When ZnHgCd4S6 (space group Cm) is calculated with DFT-PBE, the average volume per atom is 25 Å³/atom. When Ti2ZrPb3O9 (space group Cmmm) (at p = 5 GPa) is calculated with DFT-r2SCAN, the average volume per atom is 13 Å³/atom. We ran DFT-PBEsol on CoFe7 (space group Im-3m) (biaxial ε∥ = +1%, (001) plane) and found that its average volume per atom is 11 Å³/atom. When Nb2CN (space group P4/mmm) is calculated with DFT-r2SCAN, the average volume per atom is 11 Å³/atom. We ran PET-OMAD-S (machine-learned potential) on LuWAs3 (space group R-3c) (at 4 GPa) and found that its average volume per atom is 20 Å³/atom. We ran MEAM (force field) on hcp Ni (space group P63/mmc) (at p = 4.5 GPa) and found that its average volume per atom is 11 Å³/atom. In the lab, Ni (Fm-3m) at ambient pressure shows a volume of 10.94 Å³/atom (293 K, diffraction). We ran Buckingham (force field) on TiO2 (space group P6222) and found that its average volume per atom is 21 Å³/atom. In the lab, TiO2 (P42/mnm) shows a volume of 10.39 Å³/atom (diffraction). We ran DFT-PBEsol on Zn2CaP2 (space group P-3m1) (biaxial ε∥ = +1%, (0001) plane) and found that its average volume per atom is 19 Å³/atom. Experiment gives unstrained Zn2CaP2 (P-3m1) a volume of 19.31 Å³/atom (diffraction). We ran PET-MAD-S 1.6 (machine-learned potential) on Ti2SrBaO6 (space group P4/mmm) (uniaxial strain ε = +0.5% along [001]) and found that its average volume per atom is 12 Å³/atom. We ran DFT (LDA) on TiCrCN (space group P4/mmm) (uniaxial strain ε = -1% along [100]) (remark: not the ground state) and found that its average volume per atom is 9 Å³/atom. We ran DFT-PBE on NiPt3GeSi3 (space group Pm) and found that its average volume per atom is 15 Å³/atom. We ran DFT-PBE on SnGe (space group P63mc) (uniaxial strain ε = +0.8% along [11-20]) and found that its average volume per atom is 30 Å³/atom. We ran DFT-PBEsol on Sb2Ga3P5 (space group R3m) and found that its average volume per atom is 23 Å³/atom. When Ni2In3 (space group P-3m1) is calculated with DFT-PBE, the average volume per atom is 18 Å³/atom. In experiments on it, the volume is 17.65 Å³/atom (diffraction). We ran DFT-r2SCAN on MoWO6 (space group P4cc) (biaxial ε∥ = -2.25%, (001) plane) and found that its average volume per atom is 13 Å³/atom. When In2CuPS2 (space group I-4m2) is calculated with PET-OMat-S (machine-learned potential), the average volume per atom is 23 Å³/atom. We ran PET-MAD-S 1.6 (machine-learned potential) on CaGa5 (space group F-43m) and found that its average volume per atom is 20 Å³/atom. We ran SevenNet-l3i5 (machine-learned potential) on CuMnAsBr (space group P3m1) (at p = 4 GPa) and found that its average volume per atom is 18 Å³/atom. When YLa (space group P-6m2) (at p = 4 GPa) is calculated with DFT-PBEsol, the average volume per atom is 30 Å³/atom. We ran DFT-PBE on RuCo2NiSi8 (space group P2/m) (-2.4% biaxial strain in the (100) plane) and found that its average volume per atom is 13 Å³/atom. We ran MACE-MPA-0 (machine-learned potential) on WVO4 (space group Cmmm) (+1% biaxial strain in the (010) plane) (remark: doubtful: it relaxed to a cell whose proportions differ from the given one's by over 8%) and found that its average volume per atom is 12 Å³/atom. We ran DFT-PBE on CaB2PtO6 (space group R-3) and found that its average volume per atom is 11 Å³/atom. When Mg3H4O5 (space group P-3m1) (uniaxial strain ε = +2.4% along [1-100]) is calculated with MACE-MPA-0+D3(BJ) (machine-learned potential), the average volume per atom is 8 Å³/atom. When SbGa3N2AsP (space group Cm) is calculated with DFT-PBEsol, the average volume per atom is 18 Å³/atom. When Zn5S3Se2 (space group Imm2) is calculated with MACE-MPA-0 (machine-learned potential), the average volume per atom is 19 Å³/atom. When MnAgScO4 (space group Pmc21) is calculated with PBE+U, the average volume per atom is 11 Å³/atom. We ran DFT (LDA) on TiZrS4 (space group P-3m1) (biaxial ε∥ = +2.4%, (0001) plane) and found that its average volume per atom is 20 Å³/atom. We ran PET-MAD-S 1.6 (machine-learned potential) on Al5Ta (space group P6322) and found that its average volume per atom is 16 Å³/atom. When Ga3LuO6 (space group Cm) is calculated with DFT-PBEsol, the average volume per atom is 12 Å³/atom. When Pt2HgTe3 (space group P-3m1) is calculated with MACE-MPA-0 (machine-learned potential), the average volume per atom is 26 Å³/atom. We ran PET-OMAD-S+D3(BJ) (machine-learned potential) on AlGa2PAs2 (space group I-4m2) (uniaxial strain ε = -0.75% along [100]) and found that its average volume per atom is 21 Å³/atom. We ran DFT-PBE on PtNi3Si4 (space group Pm) (-3% uniaxial strain along [010]) and found that its average volume per atom is 13 Å³/atom.